Computed values

Q: What does DFT-LDA give for rutile GeO₂ in P4₂/mnm (+4.5% shear, axes [110] and [001])?
A: The calculated E_g^dir is 1.961 eV.
Experiment gives unstrained GeO2 (rutile, P42/mnm) a band gap of 4.68 eV.

Q: What does vdW-DF-cx give for tetragonal Ba₂SrZr₃O₉ in P4/mmm?
A: The calculated E_g^dir is 3.375 eV.

Q: What does GGA-PBEsol give for tetragonal BeSO₄ in I4̄?
A: The calculated E_g^dir is 7.167 eV.

Q: What does optB88-vdW give for monoclinic TaNbO₅ in Pm (+2% uniaxial deformation along [001])?
A: The calculated E_g^dir is 2.440 eV.

Q: What does vdW-DF-cx give for monoclinic Ta₃VO₁₀ in Pm ((001)-plane biaxial strain: +3.6%)?
A: The calculated E_g^dir is 1.480 eV.

Q: What does HSE06@PBE give for trigonal MoSeTe in P3m1 (+4.5% shear, axes [112̄0] and [0001])?
A: The calculated E_g^dir is 1.328 eV.

Q: What does GGA-PBEsol give for orthorhombic Mg₂Zn₂SeTe₃ in Fmm2 (-1.5% uniaxial deformation along [100], cell otherwise fixed)?
A: The calculated E_g^dir is 1.453 eV.

Task: estimate the GW (G0W0 from PBE) result for CuAu-ordered Ga₀.₅Al₀.₅N.
Answer: calculated E_g^dir 4.061 eV

Task: estimate the GGA-PBE result for trigonal MgZn₂O₃ in P3̄m1 ((0001)-plane biaxial strain: +4.5%).
Answer: calculated E_g^dir 1.698 eV
When MgZn2O3 (alloy, P63mc) is measured, the band gap is 3.99 eV (film, optical transmission).

Q: What does HSE06@PBE give for rhombohedral InGaAl₂O₆ in R3?
A: The calculated E_g^dir is 5.084 eV.

Q: What does GGA-PBE give for trigonal ordered CdS₀.₅Se₀.₅ in P3m1?
A: The calculated E_g^dir is 0.787 eV.

Q: What does HSE06@PBE give for BiTaO4 in Cmc21?
A: The calculated E_g^dir is 4.674 eV.
In experiments on BiTaO4 (P-1), the band gap is 3.06 eV (powder, UV-vis diffuse reflectance).